| Formula | Symmetry | Case | Method | Remark | Result | lab value |
|---|---|---|---|---|---|---|
| monoclinic SrSnHgO2Br2 | Cm | lattice parameters set to SrSnHgO2Cl2 values | DFT (r2SCAN) | - | calculated smallest valence-to-conduction band gap at the same k-point 2.528 eV | - |
| monoclinic Ti2TaW5 | C2/m | - | RPA@r2SCAN | doubtful: it includes the strain energy of another functional's geometry | mixing energy relative to TiW3 and TiTa3 in the Immm structure 10.71 meV atom⁻¹ | - |
| monoclinic copper gallium selenide | Pm | at p = 0.5 GPa | r2SCAN+D3(BJ) | - | cell volume per atom 20.8 Å3/atom | CuGaSe2 (I-42d) at ambient pressure: volume = 21.76 Å³/atom (293 K, diffraction) |
| RuAg4 | R-3m | on the lattice of RuPt4 | DFT (r2SCAN) | - | lowest zone-center optical phonon frequency (negative if imaginary) 58.01 cm^-1 | - |
| orthorhombic HgSn3Te3Se | Amm2 | lattice parameters set to PbSn3Te3Se values | MS-PBEl | - | density of electronic states g(E) within roughly 0.2 eV on either side of the Fermi level 0.120 states/eV per atom | - |
| Si | Ia-3 | at 6 GPa | SG4 | without LO-TO splitting | highest Γ-point phonon frequency 526 cm^-1 | Si (Fd-3m) at ambient pressure: highest zone-centre phonon = 520 cm⁻¹ (Raman scattering) |
| tetragonal LuScV2O8 | I-4 | - | PET-OMat-S (machine-learned potential) | without LO-TO splitting | highest Γ-point phonon frequency 797 cm^-1 | - |
| hexagonal Hf4ZnGaC2 | P-6m2 | - | WC | - | density of electronic states g(E) within roughly 0.2 eV on either side of the Fermi level 0.499 states/eV per atom | - |
| In3GaTe4 | Cmcm | - | hybrid DFT (HSE06) | - | calculated VBM–CBM gap 0.44 eV | - |
| rhombohedral Ba2AuN | R-3m | - | DFT (PBEsol) | - | electron band mass 0.20 m₀ | - |
| trigonal Cd3PbS3Te | P3m1 | - | DFT (LDA) | - | calculated smallest valence-to-conduction band gap at the same k-point 0.289 eV | - |
| antiperovskite La3InN | Pm-3m | - | DFT (PBEsol) | - | unit cell dimension a 5.064 Å; mass density 6.976 g/cm^3; mean nearest-neighbor separation 2.742 Å; average nearest-neighbor distance around La (CN = 2) 2.532 Å | a = 5.11 Å (experimental value quoted from Zhao et al.), density = 6.821 g/cm³ (cubic, calculated from X-ray lattice parameter) |
| hexagonal LaScZn4 | P6/mmm | - | DFT (r2SCAN) | - | cell volume per atom 20.2 Å3/atom | - |
| hexagonal Zr2S | P63/mmc | uniaxially strained by -1.5% along [0001] | WC | - | density of electronic states g(E) within roughly 0.2 eV on either side of the Fermi level 0.399 states/eV per atom | - |
| LiTlCl2 | Cmcm | +1.5% biaxial strain in the (010) plane | DFT (PBEsol) | - | cell volume per atom 25.1 Å3/atom | - |
| hexagonal HfZnNiAl | P63mc | - | SOGGA | - | heat of formation -0.47 eV atom⁻¹ | - |
| trigonal VMo3N4 | P-3m1 | - | hybrid DFT (HSE06) | - | density of electronic states g(E) within roughly 0.2 eV on either side of the Fermi level 0.300 states/eV per atom; VRH shear modulus G 258.0 GPa; Young's modulus (Voigt–Reuss–Hill average) 633.2 GPa; elastic constant C11 686.0 GPa; elastic constant C12 222.2 GPa; elastic constant C13 207.6 GPa | - |
| rhombohedral Sr3CaRh6Zn2 | R3m | - | PET-OMat-S (machine-learned potential) | - | cell volume per atom 19.3 Å3/atom | - |
| tetragonal ScTaP2 | P4/mmm | - | r2SCAN+SOC | - | heat of formation -1.11 eV atom⁻¹ | - |
| hexagonal K4Na2PAs | P-6m2 | - | r2SCAN+SOC | - | cell volume per atom 31.3 Å3/atom | - |
| D022 VNi3 | - | (001)-plane biaxial strain: +1.5%, cell clamped out of plane | DFT (LDA) | - | calculated VBM–CBM gap 0.00 eV | - |
| rhombohedral FrBe2BO3F2 | R32 | - | DFT (r2SCAN) | - | static dielectric constant κ 5.1 | - |
| monoclinic Y2AgF8 | C2/m | - | DFT (PBEsol) | - | density of electronic states g(E) within roughly 0.4 eV on either side of the Fermi level 0.225 states/eV per atom; VRH shear modulus G 28.03 GPa; Young's modulus (Voigt–Reuss–Hill average) 72.01 GPa; polycrystalline Poisson's ratio ν (Hill average) 0.284; isotropic aggregate VP 4.517 km s⁻¹; transverse elastic wave velocity in the polycrystal 2.479 km s⁻¹ | - |
| trigonal Al5InAs6 | P-31m | uniaxially strained by -3% along [1-100] | DFT (PBEsol) | - | cell volume per atom 18.7 Å3/atom | - |
| rhombohedral lead hafnium oxide | R3m | - | BLYP | - | calculated smallest valence-to-conduction band gap at the same k-point 3.038 eV | PbHfO3 (perovskite, Pbam): band gap = 3.4 eV (optical measurement) |
| orthorhombic Rb2P3N3 | Fmmm | - | DFT (r2SCAN) | doubtful | directionally averaged hole effective mass (harmonic mean) 0.561 m₀ | - |
| hexagonal LiAuC2 | P-6m2 | - | PET-MAD-S 1.6 (machine-learned potential) | - | heat of formation 0.15 eV atom⁻¹ | - |
| rhombohedral Cs3Li3Sb2 | R-3m | - | DFT (LDA) | - | electron band mass 0.19 m₀ | - |
| rhombohedral In3Al2AsSb4 | R3m | -1.5% (0001) biaxial strain | DFT (r2SCAN) | - | strain along the (0001) plane normal 0.832 % | - |
| trigonal Y3PdHg2 | P-3m1 | - | HSE12s | - | density of electronic states g(E) within roughly 0.2 eV on either side of the Fermi level 0.442 states/eV per atom | - |
| tetragonal ZrV3N4 | I4/mmm | - | DFT (LDA) | doubtful: it includes the strain energy of another functional's geometry | heat of formation -1.47 eV atom⁻¹ | - |
| tetragonal LiZn2InO4 | I-42m | - | DFT (r2SCAN) | - | cell volume per atom 12.3 Å3/atom | - |